AlBP2 (P-4m2) | PET-OMAD-S (machine-learned potential) | compression modulus 111 GPa
D022 titanium trialuminide (I4/mmm), under uniaxial strain of -2% in the [110] direction | DFT-PBEsol | cell parameter a 3.779 Å | unit-cell parameter c 8.583 Å | ρ 3.491 g cm⁻³ | average nearest-neighbor distance ⟨dNN⟩ 2.645 Å | shortest Al–X distance (X in the first shell) 2.645 Å | distance from aluminum to the furthest atom in its first coordination sphere 2.859 Å; vs lab value: unstrained TiAl3 (DO22, I4/mmm): a = 3.854, c = 8.584 Å (powder diffraction); unstrained TiAl3 (I4/mmm): density 3.35 g/cm³
BaCa2Sb2 (P-3m1) | DFT-PBEsol | CBM effective mass 0.50 mₑ
TiTaNb2 (P4mm) | DFT (r2SCAN) (remark: without LO-TO splitting) | highest optical phonon frequency at Γ 227 1/cm
ZrPd2Si2 (I4/mmm) | DFT (LDA) | lowest zone-center optical phonon frequency (negative if imaginary) 76.80 1/cm
HfTiSi2 (P4/mmm) | DFT-PBEsol | mean density of states in a window of roughly ±0.2 eV centred on EF 0.277 states/eV per atom | Fermi-surface average of vF 3.267 10⁵ m/s | direction-averaged Drude plasma frequency 2.319 eV | free-carrier plasma energy in the ab plane 2.278 eV | bare c-axis plasma frequency ωp,c 2.398 eV | (ρλ)_avg over directions 36.16 10⁻¹⁶ Ω m²
ZrO2 (zirconia) (P4_2/nmc) | DFT-PBE | calculated direct gap Eg,dir 4.165 eV; vs lab value: ZrO2 (tetragonal, P42/nmc): smallest direct gap 5.87 eV (film, nanostructure, 5 nm layers in Al2O3 nanolaminate, Al2O3 absorption subtracted, optical transmission and reflection)
antifluorite lithium telluride | DFT (LDA) | compression modulus 30 GPa
cristobalite-type boron arsenate (I-4) | DFT-PBEsol | G_Hill 40.64 GPa | polycrystalline Young's modulus (Hill) 96.70 GPa | elastic stiffness coefficient c11 113.3 GPa | elastic stiffness coefficient c12 -11.98 GPa | elastic stiffness coefficient c13 44.15 GPa
cesium silver bismuth chloride double perovskite (Fm-3m) | DFT-PBEsol | compression modulus 30 GPa
ZnSiN2 (R-3m) | PBE+D3+U | directionally averaged hole effective mass (harmonic mean) 0.716 mₑ
Heusler SnAg2Li | DFT (LDA) | calculated energy band gap 0.00 eV
LiTaF6 (R-3) | DFT-PBEsol | lowest zone-center optical phonon frequency (negative if imaginary) 21.38 1/cm
hcp lanthanum | r²SCAN+rVV10 (remark: doubtful) | mean density of states in a window of roughly ±0.2 eV centred on EF 1.844 states/eV per atom
Ag2Sc (I4/mmm) | DFT-PBEsol | ab-plane electron-phonon resistivity at 300 K 8.820 μΩ·cm | 300 K lattice-scattering resistivity along c 9.587 μΩ·cm | λe-ph 0.137 | electronic mean free path at T = 300 K 18.96 nm
9R Li (R-3m) | DFT (r2SCAN) | ρλ product along [001] 9.652 10⁻¹⁶ Ω m² | total energy with respect to the body-centered cubic phase -2.68 meV/atom
B2 ruthenium aluminide, -1% equibiaxial strain in (001) | DFT (r2SCAN) | resistivity–mean free path product in the basal plane 5.481 10⁻¹⁶ Ω m² | ρλ product along [001] 5.595 10⁻¹⁶ Ω m² | E(ε) − E(0) 3.088 meV/atom | mean biaxial stress (tension positive) -3.775 GPa
ordered AlAs0.5Sb0.5 (P-4m2) | PET-OMat-S (machine-learned potential) | elastic stiffness coefficient c44 41.84 GPa | Voigt-Reuss-Hill Poisson ratio ν_VRH 0.260 | hardness (Vickers, empirical estimate) 4.946 GPa | longitudinal wave speed cL in a polycrystal 5.099 km s⁻¹ | polycrystalline shear wave velocity 2.902 km s⁻¹ | Debye temperature ΘD from the average sound velocity 321.1 K
Pb3NBi (Pm-3m) | DFT-PBE (remark: doubtful) | mean density of states in a window of roughly ±0.2 eV centred on EF 0.505 states/eV per atom
ZrSiC2 (P3m1), -1.5% equibiaxial strain in (0001) | PBE0 | calculated energy band gap 1.84 eV
GaInScN3 (P3m1) | SevenNet-0 (machine-learned potential) | volume 11.5 Å3/atom
Sn4TeSe3 (Pm-3m) | DFT-PBE (remark: doubtful: the cell and its end members may not have kept one structure) | enthalpy of mixing ΔH_mix from the Fm-3m end members SnTe and SnSe 22.97 meV/atom
ordered Ta0.5Nb0.5Ru (P4/mmm) | DFT (r2SCAN) | resistivity–mean free path product in the basal plane 8.254 10⁻¹⁶ Ω m² | ρλ product along [001] 8.307 10⁻¹⁶ Ω m²
antiperovskite Sc3BPb | PET-OMAD-S (machine-learned potential) | volume 19.8 Å3/atom; vs lab value: volume 19.75 Å³/atom (diffraction)
Al7Mg (P-6m2) | DFT-PBEsol | volume 16.9 Å3/atom
TaNb2N3 (P-62m) | WC (remark: doubtful) | mean density of states in a window of roughly ±0.2 eV centred on EF 0.084 states/eV per atom
ScGaAlN3 (I4mm) | SCAN (remark: doubtful) | CBM effective mass 0.31 mₑ
α-titanium | revPBE | mean density of states in a window of roughly ±0.2 eV centred on EF 1.040 states/eV per atom | Fermi-surface average of vF 2.827 10⁵ m/s
Mo (molybdenum) (Im-3m) | DFT-PBEsol | cell parameter a 3.130 Å | ρ 10.39 g cm⁻³ | average nearest-neighbor distance ⟨dNN⟩ 2.711 Å; vs lab value: a = 3.14 Å (bcc, 293 K), density 10.22 g/cm³ (bcc, 293 K)
LiLaSi3 (I4mm) | DFT-PBEsol | volume 18.1 Å3/atom
zinc-blende aluminum arsenide, -0.75% equibiaxial strain in (001) | DFT-PBEsol | longitudinal wave speed cL in a polycrystal 5.843 km s⁻¹ | polycrystalline shear wave velocity 3.266 km s⁻¹ | Debye temperature ΘD from the average sound velocity 382.5 K; vs lab value: unstrained AlAs (F-43m): longitudinal speed of sound 5.7 km/s (approximate, derived from GaAs/AlAs superlattice line frequencies with elastic model, along growth axis, Raman folded acoustic phonons); unstrained AlAs (sphalerite, F-43m): Debye temperature 417 K
MgCdS2 (P3m1), -1.5% uniaxial strain along [0001] | DFT-PBEsol | cell parameter a 4.096 Å | unit-cell parameter c 6.479 Å | ρ 3.542 g cm⁻³ | average nearest-neighbor distance ⟨dNN⟩ 2.464 Å | shortest Mg–X distance (X in the first shell) 2.443 Å | distance from magnesium to the furthest atom in its first coordination sphere 2.459 Å